Computed values

HfPtGe2(100) surface (Pmn21), 3.9 Å thick / DFT (PBE) / work function 4.50 eV
ordered TiSi0.5Ge0.5(110) surface (P2/m), 4.5 Å thick / r2SCAN meta-GGA / work function 4.61 eV
HfTaO4(101) surface (P4/mmm), 8.6 Å thick / PW91 / work function 3.24 eV
L10 PdPt(110) surface, 17.5 Å thick / r²SCAN+rVV10 / work function 5.48 eV
Ta2NbN3, (10-10) surface slab, with a thickness of about 14 Å, orientation given in the ordered crystal's own axes / DFT-LDA / work function 4.91 eV
orthorhombic IrSi(001) surface, 12.5 Å thick / DFT (PBE) / work function 4.71 eV; vs observed: IrSi (Pnma): work function = 5.08 eV (photoemission in UHV)
ZrSeTe (P3m1), atomically thin sheet, 3-layer slab / DFT-LDA / work function 5.15 eV
tetragonal BaFe2As2 (I4/mmm), (101) surface, 11.2 Å film / DFT (PBEsol) (remark: doubtful: a missing or small moment may come from starting with too little spin, or none) / work function 4.21 eV; vs observed: BaFe2As2 (122-type iron arsenide, I4/mmm): work function = 1.8 eV ((001) face, photoemission spectroscopy)